{"compound": "W3Mo5", "space_group": "C2/m", "method": "EAM (force field)", "V/N [Å3/atom]": 15.8}
{"compound": "Ti8CN3", "space_group": "C222", "system": "at p = 12 GPa", "method": "GFN1-xTB (tight binding)", "V/N [Å3/atom]": 11.7}
{"compound": "MgGeN2", "space_group": "P3m1", "method": "RPBE", "V/N [Å3/atom]": 12.6}
{"compound": "ScAlP2", "space_group": "P3m1", "system": "at p = 2 GPa", "method": "LDA", "V/N [Å3/atom]": 21.8}
{"compound": "Ga2AlAs3", "space_group": "Imm2", "system": "-1% biaxial strain in the (001) plane", "method": "GFN1-xTB (tight binding)", "V/N [Å3/atom]": 23.0}
{"compound": "TmCr4Zn8", "space_group": "I4/mmm", "method": "PBE", "V/N [Å3/atom]": 15.3}
{"compound": "B20 osmium monosilicide", "system": "(111)-plane biaxial strain: +2%", "method": "r2SCAN", "V/N [Å3/atom]": 13.9, "observed": "unstrained OsSi (P213): volume 13.22 Å³/atom (diffraction)"}
{"compound": "manganese silicon nitride", "space_group": "Pna21", "method": "PBEsol", "V/N [Å3/atom]": 10.4, "observed": "volume 10.89 Å³/atom (diffraction)"}
{"compound": "Cs4CdAsP", "space_group": "R3m", "method": "r2SCAN", "V/N [Å3/atom]": 47.1}
{"compound": "PbSi4C5", "space_group": "I-4m2", "method": "PBEsol", "V/N [Å3/atom]": 11.6}
{"compound": "39R-SiC", "space_group": "R3m", "system": "+4.5% biaxial strain in the (0001) plane", "method": "PBEsol", "V/N [Å3/atom]": 11.2, "observed": "unstrained SiC (P3m1): volume 10.35 Å³/atom (diffraction)"}
{"compound": "NbSi2C3", "space_group": "P3m1", "method": "PBEsol", "V/N [Å3/atom]": 11.6}
{"compound": "ReSSe", "space_group": "P-3m1", "method": "vdW-DF-cx", "V/N [Å3/atom]": 18.4}
{"compound": "Ni2In-type Cu2In", "method": "PBE", "V/N [Å3/atom]": 15.5}
{"compound": "HfZrTiN3", "space_group": "I4mm", "method": "PBEsol", "V/N [Å3/atom]": 10.9}
{"compound": "Sn2ZrGeO8", "space_group": "Pmm2", "method": "PBE", "V/N [Å3/atom]": 11.5}